First-principles data

compound, space group, case, experiment, method, remark, result
Rb2LiBiCl6, P4/mmm, -, -, HSE06@PBE, -, calculated Eg (direct) 2.185 eV
alpha-Ga2O3, R-3c, under uniaxial strain of +1% in the [0001] direction, "unstrained Ga2O3 (α, corundum, R-3c): band gap = 5.1 eV", AM05, -, calculated band-gap energy 2.73 eV
CsBa2AsBr2, P-6m2, -, -, PET-OMAD-S+D3(BJ) (machine-learned potential), -, volume per atom 37.7 Å³/atom
Sc2Bi2As3Br3, C2/m, -, -, LDA, -, calculated band-gap energy 0.00 eV
NaLaZr2O6, P4/mmm, at 16 GPa, -, PBE, doubtful, mh* (harmonic average over directions) 1.411 m0
Zn3Cs2N2S, P6/mmm, -, -, AM05, -, volume per atom 28.8 Å³/atom
beta-GeTe, -, -, "GeTe (R3m): formation enthalpy = -49.5 kJ/mol (powder, 298 K)", RPBE, -, formation enthalpy -0.05 eV atom⁻¹
Al2Ta3Ti3C4, P-3m1, "+4.5% shear, axes [1-100] and [0001]", -, LDA, -, calculated band-gap energy 0.00 eV
TiZrSnS6, -, nanosheet, -, HSE06, -, calculated Eg (direct) 1.837 eV
Ge3SSeTe, Cm, under uniaxial strain of +0.8% in the [001] direction, -, PBE, -, maximum first-shell S–neighbour separation r_max 2.555 angstrom; ⟨ε⊥⟩ -0.161 %
TiHf3O8, C222, under biaxial strain of +1% in the (001) plane, -, PBE, -, maximum first-shell Ti–neighbour separation r_max 2.058 angstrom; lattice strain perpendicular to the (001) planes -1.185 %
C15 HfNi2, Fd-3m, -, -, PBEsol, -, formation enthalpy -0.51 eV atom⁻¹
SnGe3Si2N8, Pm, -0.75% uniaxial strain along [100], -, PBE, -, cell length a 7.953 angstrom; unit cell dimension b 3.103 angstrom; cell parameter along the c axis 8.138 angstrom; crystallographic density Dx 4.777 g/cc; average distance from each atom to its closest neighbor 1.812 angstrom; smallest first-neighbour distance of nitrogen 1.752 angstrom
Nb5HfN6, C2/m, -, -, MACE-MPA-0 (machine-learned potential), -, volume per atom 11.2 Å³/atom
Ge4SSe7, C2, under biaxial strain of +1.5% in the (010) plane, -, PBE+D3(BJ), doubtful: it relaxed to a cell whose proportions differ from the given one's by over 8%, electron effective mass m* 0.51 m0
ZrHf2Se6, P-3m1, -, -, HSE06@PBE, -, calculated Eg (direct) 2.009 eV
TiSiO4, F-43m, +1.2% shear strain between [110] and [001], -, PW91, -, calculated Eg (direct) 4.082 eV
MoTaZr2C4, C2/m, under biaxial strain of -3% in the (100) plane, -, r2SCAN, -, cell length a 10.89 angstrom; unit cell dimension b 3.114 angstrom; cell parameter along the c axis 5.401 angstrom; crystallographic density Dx 9.322 g/cc; average distance from each atom to its closest neighbor 2.220 angstrom; smallest first-neighbour distance of carbon 2.195 angstrom
GeSi2O6, C222, -, -, PET-OMAD-S+D3(BJ) (machine-learned potential), -, volume per atom 14.5 Å³/atom
CuZr, Pm-3m, -3% biaxial strain in the (111) plane, -, EAM (force field), -, ΔE vs. the undeformed cell 25.82 meV/atom; average in-plane stress (σxx + σyy)/2 (tensile > 0) -8.687 GPa
Cs2Ge2Cl3Br3, P-4m2, -, -, PET-OMAD-S (machine-learned potential), -, formation enthalpy -1.31 eV atom⁻¹
C15 Pd2Ca, -, pressurized to 1.5 GPa, -, PBE, -, volume per atom 19.1 Å³/atom
Cd3PbSe4, R3m, -, -, LDA, -, formation enthalpy -0.43 eV atom⁻¹
Au6Na3K3As4, Cm, -, -, PBEsol, -, mean distance d_avg of the 2 nearest atoms from the Au site 2.529 angstrom
CdSe, P63/mmc, -, CdSe (P63mc): bulk modulus = 55 GPa, PET-MAD-S 1.6 (machine-learned potential), -, bulk modulus B0 52 GPa
ZnTe, F-43m, -, "static permittivity = 9.7 (zincblende, 300 K)", PBE, doubtful, static dielectric constant κ 12.1
Li2RbSb, Fm-3m, -, -, MACE-MPA-0 (machine-learned potential), -, Voigt–Reuss–Hill shear modulus 8.44 GPa; Young's modulus (Voigt–Reuss–Hill average) 22.93 GPa; second-order elastic constant C11 55.24 GPa; second-order elastic constant C12 12.78 GPa; second-order elastic constant C44 4.03 GPa; Poisson's ratio from the Hill-averaged bulk and shear moduli 0.358
WZrLi2O6, R3, under biaxial strain of -1% in the (0001) plane, -, PBEsol, -, mh* (harmonic average over directions) 2.144 m0; ΔE vs. the undeformed cell 1.709 meV/atom; average in-plane stress (σxx + σyy)/2 (tensile > 0) -2.170 GPa
RuSbAs, Pmn21, under biaxial strain of -2% in the (010) plane, -, PBE, -, volume per atom 18.9 Å³/atom
SiSn, Imm2, under uniaxial strain of -1% in the [100] direction, -, PET-OMat-S (machine-learned potential), -, volume per atom 27.7 Å³/atom
CrCsSe2O6, P63mc, -, -, PBE+U, -, formation enthalpy -1.73 eV atom⁻¹
Sn2SSeTe2, P3m1, -, -, LAK, doubtful: it includes the strain energy of another functional's geometry, formation enthalpy 0.09 eV atom⁻¹